Calculated properties

rhombohedral ScBO$_3$ (space group R-3c); a learned potential, at 300 K with vibrations, on a structure that the potential relaxed and DFT didn't; mean atomic volume at T = 300 K from a machine-learned force field with lattice vibrations 10.01 Å³/atom
cubic Mg$_3$TiNi$_8$Ga$_3$Ge (space group Pm-3m); a learned potential, at 300 K with vibrations, on a structure that the potential relaxed and DFT didn't; mean atomic volume at T = 300 K from a machine-learned force field with lattice vibrations 12.79 Å³/atom
orthorhombic Ca$_2$Cu$_3$O$_5$ (space group Cmmm); a learned potential, at 300 K with vibrations, on a structure that the potential relaxed and DFT didn't; mean atomic volume at T = 300 K from a machine-learned force field with lattice vibrations 11.87 Å³/atom
tetragonal BaLa$_2$ZnO$_5$ (space group I4/mcm); a learned potential, at 300 K with vibrations, on a structure that the potential relaxed and DFT didn't; mean atomic volume at T = 300 K from a machine-learned force field with lattice vibrations 15.36 Å³/atom; vs experiment: volume = 15.38 Å³/atom (diffraction)
monoclinic HfO$_2$ (space group P2$_1$/c); a learned potential, at 300 K with vibrations, on a structure that the potential relaxed and DFT didn't; mean atomic volume at T = 300 K from a machine-learned force field with lattice vibrations 11.55 Å³/atom; vs experiment: HfO2 (Fm-3m): volume = 11.15 Å³/atom (diffraction)
SrHfO3 (space group Pnma); a learned potential, at 300 K with vibrations, on a structure that the potential relaxed and DFT didn't; mean atomic volume at T = 300 K from a machine-learned force field with lattice vibrations 13.68 Å³/atom
trigonal ScAl$_3$Se$_6$ (space group P-31c); a learned potential, at 300 K with vibrations, on a structure that the potential relaxed and DFT didn't; mean atomic volume at T = 300 K from a machine-learned force field with lattice vibrations 31.87 Å³/atom
cubic Sr$_6$Mg$_{23}$Pb (space group Fm-3m); a learned potential, at 300 K with vibrations, on a structure that the potential relaxed and DFT didn't; mean atomic volume at T = 300 K from a machine-learned force field with lattice vibrations 28.58 Å³/atom